Simulation summary

Within r2SCAN, U4BN3 [Pm-3m] is found to have a mean atomic volume of 15.4 Å³/atom.
Hg4CdO5 [Imm2] was studied in HSE06+D3, where its net magnetization equals 0.00 Bohr magnetons per atom.
TiNb3 [Fm-3m] was studied in r2SCAN, where its mean atomic volume equals 17.8 Å³/atom.
Within PBE, Gd4N2S3 [Pnnm] is found to have a crystal density of 6.59 g/cm3, a formation energy ΔEcp relative to the most competing phases of 25 meV per atom and a cohesive energy of 5.73 eV atom⁻¹.
La2PdAs2 [P6_3/mmc] was studied in HSE06, where its computed band gap equals 0.00 eV.
CuBe3 [P6_3/mmc] was studied in r2SCAN, where its crystal density equals 4.27 g/cm3, its formation energy ΔEcp relative to the most competing phases equals 53 meV per atom, its cohesive energy equals 3.89 eV atom⁻¹ and its density of states at the Fermi level equals 0.20 per eV per atom.
Within r2SCAN, AgNiCl3 [R-3] is found to have a computed band gap of 2.05 eV.
Within r2SCAN, MnFe2O6 [P312] is found to have a formation energy of -1.59 eV atom⁻¹.
Within r2SCAN+rVV10, Cs2TlSrBr5 [Cmc21] is found to have a computed band gap of 3.84 eV.
Within r2SCAN, TlAuCl2 [I4/mcm] is found to have a formation energy of -0.76 eV atom⁻¹.
thortveitite-type Mg2As2O7 [C2/m] was studied in r2SCAN+U, where its crystal density equals 3.97 g/cm3 and its formation energy ΔEcp relative to the most competing phases equals -3 meV per atom. In the lab, it shows a density of 3.982 g/cm³ (thortveitite type, directly measured density).
MgPt3O6 [Cmmm] was studied in r2SCAN, where its formation energy equals -1.13 eV atom⁻¹.
Within r2SCAN, MnFeS2 [Pmc2_1] is found to have a mean atomic volume of 20.2 Å³/atom.
Tb(OH)3 [P2/m] was studied in r2SCAN, where its mean atomic volume equals 13.5 Å³/atom. Measurements on Tb(OH)3 (P63/m) find a volume of 8.86 Å³/atom (diffraction).
Within r2SCAN, Mg3V2O5 [C2/m] is found to have a net magnetization of 0.00 Bohr magnetons per atom.
Within r2SCAN+rVV10, LiScS2 [R-3m] is found to have a mean atomic volume of 17.7 Å³/atom.
Within r2SCAN+U+rVV10, FeTiO3 [Cc] is found to have a maximum on-site magnetic moment of 3.39 Bohr magnetons, a net magnetization of 0.00 T and an energy by which FM order is favored over the best competing order of -23.7 meV per magnetic atom. As measured, FeTiO3 (R-3) has an ordered moment of 4 μB (for Fe, approximate, neutron diffraction).
Within r2SCAN+U, CoAs2O6 [P-31m] is found to have a maximum on-site magnetic moment of 2.67 Bohr magnetons, a net magnetization of 0.00 T and an energy by which FM order is favored over the best competing order of -7 meV per magnetic atom. Experimentally, CoAs2O6 (P-31m) has an ordered moment of 2.66 μB (for Co, low-temperature neutron powder diffraction).
Within r2SCAN+rVV10, RbCl [Pm-3m] is found to have a formation energy of -2.28 eV atom⁻¹. Experiment gives RbCl (Fm-3m) a formation enthalpy of -430.5 kJ/mol, or -2.231 eV/atom (298 K).
Within r2SCAN, Ce3NpO8 [R-3m] is found to have a crystal density of 8.13 g/cm3, a formation energy ΔEcp relative to the most competing phases of 1 meV per atom and a cohesive energy of 6.96 eV atom⁻¹.
Within PBEsol+U+V (U and V by linear response), KNiO2 [Ima2] (element: Ni) is found to have a band gap calculated with PBEsol+U+V of 2.75 eV.
CrSeCl [Pmmn] was studied in r2SCAN+rVV10, where its crystal density equals 4.31 g/cm3, its formation energy ΔEcp relative to the most competing phases equals 21 meV per atom and its cohesive energy equals 3.75 eV atom⁻¹.
K4MnCl6 [Im-3m] was studied in r2SCAN+U+rVV10, where its maximum on-site magnetic moment equals 4.50 Bohr magnetons, its net magnetization equals 0.00 T and its energy by which FM order is favored over the best competing order equals -1 meV per magnetic atom.
Li2AuP [P6_3/mmc] was studied in HSEsol, where its computed band gap equals 0.00 eV.